Simulation summary

| compound | symmetry | case | method | remark | result | lab value |
|---|---|---|---|---|---|---|
| Bi1 Br1 Zn2 | #160 | - | DFT-LDA | - | average DOS within approximately ±0.2 eV of the Fermi level 0.172 states/eV per atom; G_VRH 7.32 GPa; polycrystalline Young's modulus (Hill) 20.58 GPa; elastic stiffness coefficient c11 57.99 GPa; elastic stiffness coefficient c12 44.82 GPa; elastic stiffness coefficient c13 23.46 GPa | - |
| LaFeO3 | R-3c | spins ferromagnetic | DFT-LDA | - | average DOS within approximately ±0.2 eV of the Fermi level 0.478 states/eV per atom; spin polarisation of the electronic states near the Fermi level -60.57 %; largest single-site spin moment (m_max) 2.892 μB | LaFeO3 (Pnma): ordered moment = 4.4 μB (for Fe, at 110 K, by neutron diffraction, on a polycrystal) |
| Ag1 Ga2 Hf1 | #123 | - | DFT (PBE) | - | average DOS within approximately ±0.2 eV of the Fermi level 0.332 states/eV per atom; average v_F 7.047 10⁵ m/s | - |
| FeSi-type MnSi | - | - | revTPSS | - | average DOS within approximately ±0.2 eV of the Fermi level 0.517 states/eV per atom; spin polarisation of the electronic states near the Fermi level -72.76 %; largest single-site spin moment (m_max) 1.059 μB | ordered moment = 0.4 μB (B20, for Mn, approximate, low-temperature helical phase) |
| Nb1 Se1 Te1 | #164 | - | DFT (r2SCAN) | - | average DOS within approximately ±0.2 eV of the Fermi level 0.938 states/eV per atom | - |
| Fe1 Ni1 Pt2 | #123 | +0.75% shear deformation between [100] and [001] | optB86b-vdW | - | average DOS within approximately ±0.2 eV of the Fermi level 0.905 states/eV per atom; average v_F 3.388 10⁵ m/s; spin polarisation of the electronic states near the Fermi level -54.11 %; largest single-site spin moment (m_max) 3.103 μB; energy difference ΔE with respect to the unstrained lattice 0.280 meV/atom; shear component of the stress tensor 0.885 GPa | - |
| B2 Hg1 Li1 | #187 | at a pressure of 6 GPa | revTPSS | - | average DOS within approximately ±0.2 eV of the Fermi level 0.294 states/eV per atom; average v_F 6.398 10⁵ m/s | - |
| Ge1 Pt2 | #194 | - | DFT (PBE) | - | average DOS within approximately ±0.2 eV of the Fermi level 0.524 states/eV per atom | - |
| HfRuN2 | P-6m2 | - | DFT (PBE) | - | average DOS within approximately ±0.2 eV of the Fermi level 0.716 states/eV per atom; average v_F 2.681 10⁵ m/s | - |
| Al | - | - | DFT (PBE) | - | average DOS within approximately ±0.2 eV of the Fermi level 0.390 states/eV per atom; average v_F 15.01 10⁵ m/s; G_VRH 36.56 GPa; polycrystalline Young's modulus (Hill) 96.02 GPa; elastic stiffness coefficient c11 128.6 GPa; elastic stiffness coefficient c12 64.24 GPa | shear modulus = 26 GPa (fcc), Young's modulus = 68 GPa (wrought/cast), C11 = 108.2 GPa (fcc), C12 = 62 GPa (fcc) |
| ordered Si0.5Ge0.5 | #194 | - | RPBE | - | average DOS within approximately ±0.2 eV of the Fermi level 0.357 states/eV per atom; average v_F 11.87 10⁵ m/s; relative energy vs. the sphalerite-type polymorph 350.8 meV/atom | - |
| Nb1 Ni1 Si1 | #216 | biaxial ε_∥ = -1.5%, (111) plane | DFT (PBEsol) | - | average DOS within approximately ±0.2 eV of the Fermi level 0.920 states/eV per atom; average v_F 3.136 10⁵ m/s; energy difference ΔE with respect to the unstrained lattice 6.404 meV/atom; average in-plane stress (σ_xx + σ_yy)/2 (tensile > 0) -4.548 GPa | - |
| Ag2 Ni1 Sn1 | #59 | at a pressure of 5 GPa | DFT (PBE) | - | average DOS within approximately ±0.2 eV of the Fermi level 0.455 states/eV per atom | - |
| N3 Nb1 Ti2 | #139 | biaxial ε_∥ = +0.75%, (001) plane | DFT (PBEsol) | - | average DOS within approximately ±0.2 eV of the Fermi level 0.429 states/eV per atom; energy difference ΔE with respect to the unstrained lattice 2.414 meV/atom; average in-plane stress (σ_xx + σ_yy)/2 (tensile > 0) 5.346 GPa | - |
| ZrHf3Si4 | Pm | - | DFT (PBE) | - | average DOS within approximately ±0.2 eV of the Fermi level 0.231 states/eV per atom | - |
| ordered NbAs0.5P0.5 | #44 | - | DFT (PBE) | doubtful | average DOS within approximately ±0.2 eV of the Fermi level 0.194 states/eV per atom | - |
| Fe1 Nb1 O6 Sn2 | #123 | at a pressure of 1.5 GPa | DFT (PBEsol) | - | average DOS within approximately ±0.2 eV of the Fermi level 0.340 states/eV per atom; spin polarisation of the electronic states near the Fermi level -64.16 %; largest single-site spin moment (m_max) 2.272 μB | - |
| Pt1 S2 Se2 Ta1 | #12 | - | r2SCAN+rVV10 | - | average DOS within approximately ±0.2 eV of the Fermi level 0.535 states/eV per atom | - |
| Ga1 Na1 Se1 Te1 | #99 | - | DFT (r2SCAN) | - | average DOS within approximately ±0.2 eV of the Fermi level 0.315 states/eV per atom; average v_F 8.143 10⁵ m/s | - |
| C5 Ta3 Ti2 | #12 | - | LDA (VWN) | - | average DOS within approximately ±0.2 eV of the Fermi level 0.308 states/eV per atom | - |
| Cr | #229 | - | DFT (r2SCAN) | - | average DOS within approximately ±0.2 eV of the Fermi level 0.616 states/eV per atom; average v_F 5.672 10⁵ m/s; G_VRH 131.7 GPa; polycrystalline Young's modulus (Hill) 342.3 GPa; elastic stiffness coefficient c11 550.5 GPa; elastic stiffness coefficient c12 152.4 GPa | shear modulus = 115.4 GPa, Young's modulus = 279.1 GPa (293 K), C11 = 339.8 GPa (bcc, 298 K), C12 = 67.8 GPa (bcc, single crystal, 298 K, adiabatic) |
| Ge1 N2 Zn1 | #187 | using the ZnSiN2 cell parameters | rVV10 | - | average DOS within approximately ±0.2 eV of the Fermi level 0.341 states/eV per atom; average v_F 3.447 10⁵ m/s | - |
| KBi2 | Fd-3m | - | WC | doubtful | average DOS within approximately ±0.2 eV of the Fermi level 0.626 states/eV per atom | - |
| Mo1 Pt1 S4 | #10 | - | DFT (PBE) | - | average DOS within approximately ±0.2 eV of the Fermi level 0.560 states/eV per atom | - |